Simulation summary

According to r²SCAN, TiSnSSe3 [Cm, #8] has an electronic density of states near the Fermi level (within about 0.2 eV) of 0.243 states/eV per atom.
At the PBEsol level, MgAg2GeSe4 [C2, #5] shows an E − E(I-42m ordering) of -13.74 meV per atom.
As measured, unstrained SrLaGaO4 (alloy, I4/mmm) has a highest zone-centre phonon of 663.2 cm⁻¹ (300 K, infrared reflectance fit). According to PBEsol, SrLaGaO4 [I4mm, #107] (fixed SrLaAlO4 cell) (remark: without LO-TO splitting) has a maximum zone-center phonon frequency (no LO-TO splitting) of 734 cm⁻¹.
According to PBEsol, Ag3AlGa2S6 [P31c, #159] (+0.8% axial strain in the [11-20] direction) has an E_strained − E_unstrained of 0.271 meV per atom and a σ_uniaxial (tensile > 0) of 0.643 GPa.
According to HSE06, Sc5SeS4 [Immm] (-1.5% uniaxial strain along [100], other dimensions held) has an electronic density of states near the Fermi level (within about 0.2 eV) of 0.431 states/eV per atom, an E_strained − E_unstrained of 2.100 meV per atom and a σ_uniaxial (tensile > 0) of -2.573 GPa.
According to r²SCAN, Sc3In3Sb2Se4 [P-1, #2] has an atomic volume of 26 Å³ per atom.
According to B1WC, CaRhO6Br [P312, #149] ((0001) in-plane biaxial strain of +2.4%, no out-of-plane cell relaxation) has a calculated energy band gap of 2.2 eV.
At the HSE06 level, RbAgBr3 [I4/m, #87] shows an electronic density of states near the Fermi level (within about 0.2 eV) of 0.186 states/eV per atom.
At the rev-vdW-DF2 level, BaRh2Sb2 [I4/mmm, #139] (remark: doubtful: it includes the strain energy of another functional's geometry) shows a ΔHf of -0.6 eV/atom.
According to LDA, Pt2Ge [P6_3/mmc, #194] has an electronic density of states near the Fermi level (within about 0.2 eV) of 0.482 states/eV per atom.
According to PBEsol, V3Ru2 [P4/mmm] (+2% biaxial strain in the (110) plane) has an electronic density of states near the Fermi level (within about 0.2 eV) of 1.191 states/eV per atom and a mean biaxial stress (tension positive) of 7.279 GPa.
According to PBEsol+SOC, ZrRhAu [I4mm, #107] has an electronic density of states near the Fermi level (within about 0.2 eV) of 0.646 states/eV per atom.
According to LDA, RbCoBiCl6 [P312, #149] (FM) (remark: doubtful: so small a gap may close between the k-points) has a calculated energy band gap of 0.0 eV.
At the r²SCAN level, PtCoCu6 [P4/mmm, #123] shows an electronic density of states near the Fermi level (within about 0.2 eV) of 0.371 states/eV per atom, a spin polarization ratio near the Fermi energy of -25.32 % and a largest local spin magnetic moment μ_spin of 1.812 Bohr magnetons.
According to PET-MAD-S 1.6 (machine-learned potential), GaBi3Se2Te4 [Imm2] has a ΔHf of -0.1 eV/atom.
At the r²SCAN level, Sc4PdPt2Ga [R-3m] shows an electronic density of states near the Fermi level (within about 0.2 eV) of 0.517 states/eV per atom.